Within r²SCAN, a Mn-for-Co substitution (Mn_Co) in TiRhCoIn in I-4m2 (1 in every 8 substituted) (remark: doubtful: it includes the strain energy of another functional's geometry) is found to have a substitution energy of 0.72 eV.
A Sb-for-Te substitution (Sb_Te) (site 2 of 4) in HgZn5Te6 in R3 (1 in every 12 substituted) was studied in PBEsol, where its lattice constant a equals 7.460 Å, its lattice constant c equals 21.47 Å, its mean distance from the doped site to its 4 nearest neighbours equals 2.576 Å and its change in volume per atom equals -0.471 %.
Within vdW-DF2, stishovite (silica) in P4_2/mnm is found to have a calculated widest gap near the Fermi level of 4.595 eV and a calculated gap between filled and empty levels of 4.595 eV. Experimentally, SiO2 (P42/mnm) has an optical gap of 8.75 eV (single crystal, 290 K, optical absorption threshold).
The (001) facet of Cr2Rh3Pt4 in C2/m (t_film = 7.6 Å) was studied in r²SCAN (remark: not the ground state; doubtful), where its mean distance to the nearest neighbour equals 2.632 Å, its distance between the film's outermost nuclei equals 6.615 Å and its shortest distance between two atoms equals 2.601 Å.
Sr4Ti4O11 in Pmm2 was studied in r²SCAN, where its formation energy equals -3.32 eV per atom.
The (11-20) surface of YNi2Cu in R-3m (6.1 Å film) was studied in SOGGA (remark: doubtful: it includes the strain energy of another functional's geometry), where its surface energy equals 1.88 J/m².
Within HISS, MgCu2SiSe4 in Pmn21 is found to have a calculated widest gap near the Fermi level of 2.721 eV and a calculated gap between filled and empty levels of 2.721 eV.
Within HSE06+D3(BJ), a neutral Ga vacancy (site 1 of 2) in In3GaSe4 in P1 (32-atom cell) is found to have a calculated widest gap near the Fermi level of 1.036 eV and a calculated gap between filled and empty levels of 0.000 eV.
The (100) surface of Pd3Au2AgSn6 in C2/m (6.6 Å film) was studied in HISS, where its density of states within about 0.2 eV of the Fermi level equals 0.325 states/eV per atom.
The (11-20) facet of Zr10Ga6N in P-31m (t_film = 8.1 Å) was studied in PBEsol, where its work function equals 4.29 eV.
Within v2-sregTM, the (100) facet of NiTi in Pnma (t_film = 10.2 Å) is found to have a density of states within about 0.2 eV of the Fermi level of 1.035 states/eV per atom.
A neutral C-on-Au antisite defect (C_Au) in KAuC2 in P4/mmm (periodic cell with 32 atoms) was studied in DD-RSH-CAM, where its net spin moment of the cell equals 1 μB and its largest spin moment on one atom equals 0.216 μB.
The (100) surface of LaIrSn3 in I4mm (11.9 Å film) was studied in optPBE-vdW, where its calculated band gap equals 0.00 eV.
Within LDA, the (100) facet of LaNi2SnP in P4/nmm (t_film = 6.4 Å) is found to have a calculated band gap of 0.00 eV.
A neutral Cd-on-Zn antisite (site 3 of 3) in Cd3HgZn3S7 in R3m (42-atom cell) was studied in r²SCAN, where its mean outward shift of the defect site's first shell of neighbours equals 0.158 Å and its largest shift of a host atom equals 0.164 Å.
The (100) facet of Sr4Sb2O in I4mm (t_film = 9.9 Å) was studied in SCAN+rVV10 (remark: doubtful: it includes the strain energy of another functional's geometry), where its surface energy equals 0.83 J/m².